Within SevenNet-0 (machine-learned potential), PZT 50/50 (Fm-3m) (remark: without LO-TO splitting) is found to have a highest phonon wavenumber at q = 0 (without LO–TO splitting) of 787 1/cm. Within PET-MAD-S 1.6 (machine-learned potential), CsSr2AsI2 (P-6m2) (remark: without LO-TO splitting) is found to have a highest phonon wavenumber at q = 0 (without LO–TO splitting) of 166 1/cm. La2MoSbTe2 (P-4m2) was studied in MACE-MPA-0 (machine-learned potential) (remark: without LO-TO splitting), where its highest phonon wavenumber at q = 0 (without LO–TO splitting) equals 130 1/cm. Within GGA-PBEsol, GeSi3 (Pm) (remark: without LO-TO splitting) is found to have a highest phonon wavenumber at q = 0 (without LO–TO splitting) of 494 1/cm. As measured, Si0.75Ge0.25 (diamond-type random alloy, Fd-3m) has a highest zone-centre phonon of 502 cm⁻¹ (film, 300 K, Raman scattering). B2 PdAl (Pm-3m) (+0.5% biaxial strain in the (110) plane) was studied in MEAM (force field) (remark: without LO-TO splitting), where its highest phonon wavenumber at q = 0 (without LO–TO splitting) equals 260 1/cm. Within MACE-MPA-0 (machine-learned potential), SnGeSiO6 (P2) (remark: without LO-TO splitting) is found to have a highest phonon wavenumber at q = 0 (without LO–TO splitting) of 1029 1/cm. Within r2SCAN+D4, zinc-blende magnesium selenide (remark: without LO-TO splitting) is found to have a highest phonon wavenumber at q = 0 (without LO–TO splitting) of 277 1/cm. Within SevenNet-l3i5 (machine-learned potential), SrZn2CO (P3m1) (remark: without LO-TO splitting) is found to have a highest phonon wavenumber at q = 0 (without LO–TO splitting) of 574 1/cm.